Computed values

1. MnFe4Ni15 [P4/mmm], Mo substituting for Fe (site 1 of 2), 12.5% Mo: r2SCAN+rVV10 electronic DOS in a window of about ±0.4 eV centered on the Fermi energy 0.605 states/eV per atom, spin polarisation in the vicinity of the Fermi level -38.33 %, total spin magnetic moment of the cell 49.55 Bohr magnetons, highest spin moment of any atom 3.727 Bohr magnetons
2. Ir4Ni4Pd [I4/mmm]: optB86b-vdW+SOC electronic DOS in a window of about ±0.4 eV centered on the Fermi energy 1.506 states/eV per atom, highest spin moment of any atom 0.296 Bohr magnetons, maximum on-site orbital magnetic moment (absolute value) 0.018 Bohr magnetons
3. titanium aluminum oxide (Ti<sub>6</sub>Al<sub>2</sub>O) [Fm-3m], neutral vacancy on the aluminum sublattice (V<sub>Al</sub>), 36 atoms per supercell: PBEsol (remark: doubtful: the moment doesn't fit the electron count, so bands are partly filled on this k-mesh) total spin magnetic moment of the cell 3.444 Bohr magnetons, highest spin moment of any atom 0.116 Bohr magnetons
4. ordered Sn<sub>0.5</sub>GeSi<sub>1.5</sub>N<sub>4</sub> [Imm2], phosphorus at the nitrogen position (P<sub>N</sub>) (next to 2 Ge and 2 Si), sublattice concentration 1/16: r2SCAN lattice parameter a 5.851 angstrom, unit-cell edge length b 5.841 angstrom, length of lattice vector c 8.295 angstrom, mean distance between the dopant and its 4 nearest neighbours 2.185 angstrom, change in average atomic volume 5.253 %
5. intermetallic Pd<sub>12</sub>CuIn<sub>3</sub> [P4/mmm], cadmium at the palladium position (Cd<sub>Pd</sub>) (site 1 of 5), sublattice concentration 1/24: r2SCAN electronic DOS in a window of about ±0.4 eV centered on the Fermi energy 0.665 states/eV per atom
6. intermetallic ScZrIn [I4mm]: PBEsol (remark: without LO-TO splitting) highest-frequency Γ mode without LO–TO splitting 227 cm^-1
7. Li<sub>2</sub>TiTeO<sub>6</sub> [R3], tantalum at the titanium position (Ta<sub>Ti</sub>), sublattice concentration 1/4: PET-MAD-S 1.6+D3(BJ) (machine-learned potential) energy of substitution -0.35 eV
8. Hf2ZrTiN2 [Amm2], (010) surface, 3.7 Å film: PBEsol vacuum work function 3.79 eV
9. ordered Ga<sub>0.75</sub>Al<sub>0.25</sub>P<sub>0.5</sub>Sb<sub>0.5</sub> [P3m1]: rMS-RPBEl electronic DOS in a window of about ±0.2 eV centered on the Fermi energy 0.031 states/eV per atom
10. intermetallic La<sub>3</sub>Ir<sub>2</sub>PtSn<sub>3</sub> [P-62m]: PBEsol c<sub>33</sub> 181.7 GPa, c<sub>44</sub> 55.37 GPa, ν<sub>VRH</sub> 0.309, longitudinal sound velocity v<sub>l</sub> (polycrystalline) 4.047 km/s, aggregate shear-wave velocity V<sub>S</sub> 2.129 km/s, elastic Debye temperature θ<sub>D</sub> 250.8 K
11. (11-20)-oriented intermetallic Co<sub>2</sub>AgAl surface [P-6m2], 8.0 Å slab: PBEsol surface energy 1.67 J/m2
12. AgZn2MnS4 [I-42m], In substituting for Zn, 1 in 8: AM05 electronic DOS in a window of about ±0.4 eV centered on the Fermi energy 0.280 states/eV per atom, spin polarisation in the vicinity of the Fermi level 97.58 %, total spin magnetic moment of the cell 17 Bohr magnetons, highest spin moment of any atom 3.865 Bohr magnetons
13. SnPb3TeSSe2 [#12]: HSE06 (remark: doubtful: it includes the strain energy of another functional's geometry) Pb<sub>3</sub>SnS<sub>2</sub>Se<sub>2</sub>–Pb<sub>3</sub>SnTe<sub>2</sub>Se<sub>2</sub> mixing energy (R-3m endmembers as reference) 24.28 meV atom⁻¹
14. CdZnSSe [Pmn21], Cl substituting for Se, 1 in 8: HSE06 theoretical largest eigenvalue gap in the neighborhood of the Fermi level 2.166 eV, theoretical E<sub>LUMO</sub> − E<sub>HOMO</sub> 0.000 eV; vs lab value: Cd0.5Zn0.5S0.5Se0.5 (wurtzite, P63mc): band gap 2.43 eV (film, 300 K, optical transmission)
15. barium calcium titanium fluoride (BaCa<sub>2</sub>Ti<sub>3</sub>F<sub>18</sub>) [Immm]: r2SCAN average bond length from Ca to its 6 closest atoms 2.301 angstrom
16. ordered Ca<sub>2</sub>Au<sub>3</sub>InAl<sub>3.5</sub>Ga<sub>0.5</sub> [I-42m]: PET-OMat-S (machine-learned potential) aggregate shear-wave velocity V<sub>S</sub> 1.747 km/s, elastic Debye temperature θ<sub>D</sub> 211.5 K
17. Co2AgAl4 [R3m]: PET-OMat-S (machine-learned potential) formation energy per atom -0.07 eV per atom
18. TaPt2SSe5 [Cm], neutral Ta vacancy, 36-atom cell: r2SCAN+D3(BJ) average nearest-neighbor outward relaxation at the defect site -0.001 angstrom, largest displacement of a host atom 0.338 angstrom
19. intermetallic TiMo<sub>8</sub> [I4/mmm], neutral antisite titanium on the molybdenum sublattice (Ti<sub>Mo</sub>) (next to 6 Mo and 2 Ti), 27 atoms per supercell: rev-vdW-DF2 electronic DOS in a window of about ±0.4 eV centered on the Fermi energy 0.628 states/eV per atom
20. (010)-oriented Zn<sub>3</sub>Se<sub>2</sub>Te surface [Cc], 6.1 Å slab: PBEsol surface energy 0.38 J/m2
21. intermetallic Ir<sub>2</sub>PtCuAl<sub>8</sub> [P422], neutral antisite platinum on the iridium sublattice (Pt<sub>Ir</sub>) (next to 8 Al and 2 Cu), 24 atoms per supercell: LDA electronic DOS in a window of about ±0.4 eV centered on the Fermi energy 0.424 states/eV per atom
22. MgMnTeO<sub>6</sub> [P312], neutral vacancy on the oxygen sublattice (V<sub>O</sub>), 27 atoms per supercell: PBEsol+DMFT (remark: not the ground state) largest local d moment surviving at long times in the paramagnet 3.175 Bohr magnetons, largest instantaneous d-electron local moment 3.370 Bohr magnetons
23. Rb<sub>2</sub>CN<sub>2</sub> [C2/m], silicon at the carbon position (Si<sub>C</sub>), sublattice concentration 1/7: r2SCAN theoretical largest eigenvalue gap in the neighborhood of the Fermi level 2.203 eV, theoretical E<sub>LUMO</sub> − E<sub>HOMO</sub> 2.203 eV
24. lutetium vanadium oxide (LuVO<sub>4</sub>) [C2/c], tellurium at the vanadium position (Te<sub>V</sub>), sublattice concentration 1/4: HSE06 theoretical largest eigenvalue gap in the neighborhood of the Fermi level 1.895 eV, theoretical E<sub>LUMO</sub> − E<sub>HOMO</sub> 1.514 eV, total spin magnetic moment of the cell 1 Bohr magnetons, highest spin moment of any atom 0.217 Bohr magnetons; vs lab value: undoped LuVO4 (I41/amd): band gap 3.76 eV (optical absorption)